Q: What does r2SCAN meta-GGA give for AmBi (R-3m, #166)?
A: The stiffness matrix element C33 is 51.21 GPa, the stiffness matrix element C44 is 34.37 GPa, the highest Γ-point phonon frequency of the simulation cell is 102.3 1/cm, the maximum local spin moment is 6.494 Bohr magnetons, the Hill-averaged Poisson ratio is 0.321 and the longitudinal wave velocity of the polycrystalline aggregate is 2.452 km/s.

Task: estimate the DFT-LDA result for C2As2F12N2Te4 (P21/c) (at 8 GPa).
Answer: calculated bandgap 1.14 eV

Task: estimate the Hartree-Fock result for C3Se8 (P-1, #2) (at 1.5 GPa).
Answer: calculated bandgap 7.28 eV

Q: What does PET-OMAD-S+D3(BJ) (machine-learned potential) give for BiKSSe (R3m, #160) (50% unlike-species pairs, R3m ordering)?
A: The volume is 26.8 Å³ per atom.

Task: estimate the GGA-PBEsol result for Mn2Sn (P-62m).
Answer: net spin moment 2.04 Bohr magnetons per atom
Measurements on Mn2Sn (P63/mmc) find a saturation moment per atom of 0.9 μB.

Q: What does SevenNet-l3i5 (machine-learned potential) give for CoNi5PdPt (P4/mmm, #123) (ε_[110] = +0.5%, uniaxial)?
A: The strain energy is 0.140 meV per atom and the uniaxial normal stress (compression negative) is 0.754 GPa.

Q: What does HSE06 hybrid DFT give for ScGaWO6 (P-31c) (remark: doubtful: it includes the strain energy of another functional's geometry)?
A: The ΔEf is -2.49 eV/atom.

Task: estimate the revTPSS result for molybdenum phosphide (I41md, #109).
Answer: calculated bandgap 0.00 eV
When MoP (P-6m2) is measured, the band gap is 0 eV (a metal, no gap).

Q: What does MACE-MPA-0 (machine-learned potential) give for Cu4PtU (F-43m, #216)?
A: The K0 is 138 GPa.

Q: What does GGA-PBEsol give for AlO3Ti (Pnma, #62) (+3% (001) biaxial strain)?
A: The reflectance at 589 nm is 13.73 %, the real refractive index (589 nm) is 2.108, the imaginary refractive index (589 nm) is 0.338, the real refractive index (193 nm) is 2.341 and the imaginary refractive index (193 nm) is 1.368.

Task: estimate the r2SCAN meta-GGA result for NpOs2Si2 (I4/mmm, #139).
Answer: net spin moment 0.73 Bohr magnetons per atom

Q: What does GGA-PBEsol give for Nb4Si3 (I4/mmm, #139)?
A: The calculated bandgap is 0.00 eV.

Task: estimate the rMGGAC result for CsSbTe2 (R3m).
Answer: average electron effective mass 0.21 m_e

Task: estimate the r2SCAN+rVV10 result for CoGaInO6Sc (R3, #146).
Answer: ΔEf -2.26 eV/atom

Q: What does vdW-DF give for chlorine azide (Cmc21, #36) (at 4 GPa)?
A: The average electron effective mass is 1.32 m_e.

Q: What does GGA-PBEsol give for LaNiRhSbSn (P4/nmm, #129) (-2% (100) biaxial strain)?
A: The volume is 19.7 Å³ per atom.